Calculated properties

Ba2ZrSTe2Se [Immm, #71] was studied in HSE, where its calculated direct gap Eg,dir equals 0.660 eV. Mg6SnO8 [Fm-3m, #225] was studied in HSE, where its calculated direct gap Eg,dir equals 5.614 eV. Within rVV10, C4H8Cl2N8Zn [P2_1/c, #14] (at 3 GPa) is found to have a calculated direct gap Eg,dir of 4.204 eV. As measured, KTaO3 (Pm-3m) has a smallest direct gap of 4.35 eV (single crystal, spectroscopic ellipsometry), a shear modulus of 124 GPa, a Young's modulus of 316 GPa, a C11 of 434.4 GPa (cubic perovskite, single crystal, Brillouin scattering), a C12 of 102.7 GPa (cubic perovskite, single crystal, Brillouin scattering) and a C44 of 107.1 GPa. Within B3LYP, cubic perovskite KTaO3 is found to have a calculated direct gap Eg,dir of 4.497 eV, a Hill-averaged shear modulus GH of 130.9 GPa, a polycrystalline Young's modulus (Hill) of 322.6 GPa, an elastic modulus C11 of 436.4 GPa, an elastic modulus C12 of 83.28 GPa and an elastic modulus C44 of 107.0 GPa.